Simulation summary

Formula, Symmetry, experimental value, Theory, Mean atomic volume [A^3/atom]
InSb3Se6, P21/m, -, r2SCAN+rVV10, 28
monoclinic CsKCdBr4, P21/m, -, r2SCAN+rVV10, 37
monoclinic MgAu4Bi5, C2/m, -, r2SCAN+rVV10, 26
orthorhombic Ti3SiC, Pnma, -, r²SCAN, 13
Sr3YFe2O9, P-3m1, -, r2SCAN+U, 13
rhombohedral TlCu2AsCl6, R-3, -, r2SCAN+rVV10, 26
NaCl-type LiI, -, volume = 27.00 Å³/atom (diffraction), r2SCAN+rVV10, 27
orthorhombic K2Ag2ZrSe4, C222, -, r2SCAN+rVV10, 28
orthorhombic RbZnIF2, Cmcm, -, r2SCAN+rVV10, 26
tetragonal UFe4Al8, I4/mmm, -, r²SCAN, 15
orthorhombic Y3CuN, Cmcm, -, r²SCAN, 21
monoclinic Mn2Pd2PtCu2, C2/m, -, r²SCAN, 14
TiCo3Al2, Cmmm, -, r²SCAN, 12
PrCo2In, Pmma, -, r²SCAN, 20
rhombohedral PdCr6S8, R-3, -, r²SCAN, 18
cubic Sc6Ga2CO, Fm-3m, -, r²SCAN, 17
hexagonal Sc6IrSn2, P-62m, -, r²SCAN, 23
Ta12Sn3Bi, Pmmm, -, r²SCAN, 19
orthorhombic SnOF2, Pca21, -, r2SCAN+rVV10, 12
cubic Rb4BaPu3O12, Im-3m, -, r²SCAN, 17
monoclinic LiY3Si2O8F2, C2/c, "volume = 11.80 Å³/atom (293 K, diffraction)", r²SCAN, 12
monoclinic Ca2Rh2Ga3Sn, Cm, -, r²SCAN, 20
monoclinic YBi3S6, P21/m, -, r2SCAN+rVV10, 25
tetragonal LaCuAl6, P4/mmm, -, r²SCAN, 19
rhombohedral MnIn2TiO6, R3, -, r2SCAN+U, 12
orthorhombic DyTmAg2Te4, Cmm2, -, r2SCAN+rVV10, 29
monoclinic Tl3SmSc2Te6, C2/m, -, r2SCAN+rVV10, 32
LiPm2OsO6, P21/c, -, r²SCAN, 12
tetragonal ScMgZrRu, P4mm, -, r²SCAN, 20
Tl2AgPuCl6, P21/c, -, r2SCAN+U, 29
tetragonal La4AsSe3, I4/mmm, -, r2SCAN+rVV10, 28
monoclinic C8H12N2S4, P21/c, -, r2SCAN+rVV10, 11